Calculated properties

Experiment gives unstrained Ga4GeO8 (C2/m) a volume of 10.84 Å³/atom (diffraction). With GFN1-xTB (tight binding), we obtain for α-Ga4GeO8 (+2% biaxial strain in the (010) plane) a volume of 11.8 Å³ per atom.

Calculations on orthorhombic NbW2MoSe8 (No. 25) (+1.5% uniaxial strain along [001]) with GFN1-xTB (tight binding) yield a volume of 18.9 Å³ per atom.

Calculations on monoclinic Al3B3N4Sb2 (No. 8) with PET-OMAD-S (machine-learned potential) yield a volume of 13.7 Å³ per atom.

In the lab, unstrained SiO2 (P6222) shows a volume of 13.23 Å³/atom (diffraction). Calculations on β-quartz silicon(IV) oxide (-1% biaxial strain in the (10-10) plane) with r²SCAN yield a volume of 13.5 Å³ per atom.

Calculations on rhombohedral VTiCN (No. 160) (-1% uniaxial strain along [0001]) with GFN1-xTB (tight binding) yield a volume of 8.7 Å³ per atom.

Calculations on cubic CoAl (cobalt monoaluminide) (No. 198) (-0.5% uniaxial strain along [001]) with EAM (force field) yield a volume of 13.9 Å³ per atom.

Calculations on trigonal GeSi2 (No. 156) with MACE-MPA-0 (machine-learned potential) yield a volume of 21.5 Å³ per atom.

Experimentally, Ag (Fm-3m) has a volume of 17.05 Å³/atom (293 K, diffraction). With DFT-LDA, we obtain for Ag (metallic silver) a volume of 16.3 Å³ per atom.

Calculations on CaGa2 (P63/mmc) with r²SCAN yield a volume of 21.0 Å³ per atom.

Calculations on monoclinic ordered Ge0.5Si0.5O2 (No. 10) with GGA-PBEsol yield a volume of 8.6 Å³ per atom.

With GGA-PBEsol, we obtain for D023 Pd3Tl (+1% biaxial strain in the (110) plane) a volume of 16.3 Å³ per atom.

Calculations on hexagonal Be3La2Sb4 (No. 187) with GGA-PBEsol yield a volume of 28.5 Å³ per atom.

Calculations on rhombohedral ordered SrS0.25Se0.75 (No. 166) (-1% uniaxial strain along [11-20]) with GGA-PBE yield a volume of 30.2 Å³ per atom.

When unstrained Al2Cu (I4/mcm) is measured, the volume is 14.96 Å³/atom (diffraction). Calculations on fluorite-type Al2Cu (-1% biaxial strain in the (001) plane) with r2SCAN+D4 yield a volume of 15.3 Å³ per atom.

With PET-OMat-S (machine-learned potential), we obtain for monoclinic CdZn2Te3 (No. 8) (Cm order with 39% unlike pairs) a volume of 31.7 Å³ per atom.

As measured, KC (C2/m) has a volume of 32.07 Å³/atom (diffraction). Calculations on KC (F-43m) with DFT-LDA yield a volume of 29.8 Å³ per atom.

Calculations on rhombohedral ordered Sn0.5Ge0.25Si0.25 (No. 160) with r²SCAN yield a volume of 28.1 Å³ per atom.

With revTPSS, we obtain for tetragonal ordered Zr0.5Ti0.5N (No. 123) a volume of 10.9 Å³ per atom.

Calculations on orthorhombic ordered ZnS0.5Se0.5 (No. 31) with r²SCAN yield a volume of 21.1 Å³ per atom.

Measurements on unstrained Ba2ZnSb2 (Ibam) find a volume of 35.37 Å³/atom (200 K, diffraction). Calculations on Ba2ZnSb2 (Ibam) (-1% biaxial strain in the (001) plane) with GGA-PBE yield a volume of 35.5 Å³ per atom.

With r²SCAN, we obtain for trigonal In6AsSb5 (No. 156) (+3% biaxial strain in the (0001) plane) a volume of 35.6 Å³ per atom.

Calculations on monoclinic ordered WGe0.25Si1.75 (No. 6) (+0.8% biaxial strain in the (001) plane) with MACE-MPA-0 (machine-learned potential) yield a volume of 13.9 Å³ per atom.

Measurements on WC (P-6m2) find a volume of 10.38 Å³/atom (diffraction). With r²SCAN, we obtain for hexagonal WC (P-6m2) a volume of 10.4 Å³ per atom.

With SevenNet-l3i5 (machine-learned potential), we obtain for ScInSi2O7 (C2) a volume of 12.1 Å³ per atom.